GaGeSbSe (space group P3m1) by rVV10 => mean atomic volume 28.1 Å³ per atom
BiInSb2Se6 (space group Imm2) by DFT-HSE06 => mean atomic volume 26.2 Å³ per atom
M-type LuTaO4 (space group C2/c), -1.5% uniaxial strain along [001] by PET-MAD-S 1.6 (machine-learned potential) => mean atomic volume 11.7 Å³ per atom; vs experimental value: unstrained LuTaO4 (P2/c): volume = 11.92 Å³/atom (diffraction)
CdScSe2 (space group P4/mmm) by MS1 => mean atomic volume 22.5 Å³ per atom
half-Heusler TiPtGe (space group F-43m) by DFT-r2SCAN => mean atomic volume 17.6 Å³ per atom
F6MoSr (space group I4/m) by DFT-r2SCAN => mean atomic volume 20.8 Å³ per atom
Mo2NiRu3 (space group P-6m2) by DFT-HSE06 => mean atomic volume 13.9 Å³ per atom
Cd5Pt (space group P-6m2) by r²SCAN-L => mean atomic volume 20.5 Å³ per atom